Calculated properties

According to DFT (r2SCAN), orthorhombic Mg2O3Zn in Immm, no. 71 has a computed energy gap of 3.6 eV.
At the VASP (PBEsol) level, the boron-decorated Σ5(210) boundary of molybdenum shows a specific grain-boundary energy of -0.922 J/m², a segregation energy for the most loosely bound solute of -3.91 eV and a grain boundary excess length of 0.447 Å.
At the r2SCAN (on a learned potential's structures, which DFT didn't relax again where its forces were small, with any size correction from that potential's own relaxations) level, hexagonal BaO9Si3Sn in P-6c2, no. 188 shows a Cu interstitial migration barrier of 1.01 eV.
At the hybrid DFT (HSE06) level, CoAl3O6 in P2 shows a computed energy gap of 4.4 eV.
According to HSE06, with the vacuum from r2SCAN, a (51-2) slab of monoclinic AuCu4O10Sc5 in C2/m, no. 12 has an IP (HSE06, most stable facet) of 5.45 eV and an electron affinity χ calculated with HSE06 of 1.96 eV.
According to HSE06+D3, monoclinic HgO7S2 in C2/c, no. 15 has a cell volume per atom of 15 Å3/atom.
At the DFT (r2SCAN) level, WC-type MoP shows a cell volume per atom of 14 Å3/atom. Measurements on MoP (P-6m2) find a volume of 14.35 Å³/atom (diffraction).
At the DFT (r2SCAN) level, orthorhombic Cu4MgRh in Cmmm, no. 65 shows an enthalpy of formation of -0.1 eV per atom.
According to DFT (r2SCAN), the (21-31) surface of AuMo6S8 in R-3 has a surface energy γ of 0.6 J/m².
At the hybrid DFT (HSE06) level, trigonal Hf2N2Po in P-3m1, no. 164 shows a computed energy gap of 0.0 eV.
At the r2SCAN+rVV10 level, monoclinic BiClO3Ti in C2/m, no. 12 shows an enthalpy of formation of -2.4 eV per atom.
At the DFT (PBE) level, LiBaRh in P63/mmc shows an enthalpy of formation of -0.1 eV per atom.
According to DFT (r2SCAN), a (001) slab of tetragonal CuHTi in P4/nmm, no. 129 has a surface energy γ of 2.1 J/m².
At the DFT (PBEsol) level, tetragonal DyO4V in I4_1/amd, no. 141 shows a mass density of 5.86 g cm⁻³.
According to r2SCAN+rVV10, half-Heusler HfIrSb has an enthalpy of formation of -1.0 eV per atom.
At the VASP (PBEsol) level, GaAs with 1×10¹³ cm⁻³ Ge at +0.3% strain shows an impurity ionization energy of 24.5 meV, an rms radius r_rms of 4.04 nm and an impurity freeze-out temperature of 32.9 K.